DFT results

PBEsol+DMFT predicts that W2HfVS8 [Pma2] (2 + 2 superlattice) has a theoretical band gap of 0.0 eV.
r2SCAN predicts that GaPdCoSr [No. 25] (1 + 1 superlattice) has an enthalpy of formation of -0.4 eV atom⁻¹.
PBEsol gives LiNaB2C2 [No. 164] (3 + 3 superlattice) an electron band mass of 0.48 m₀.
When NiB (Cmcm) is measured, the volume is 8.02 Å³/atom (diffraction). PBEsol gives nickel monoboride (NiB) [No. 63] a volume of 8 A^3/atom.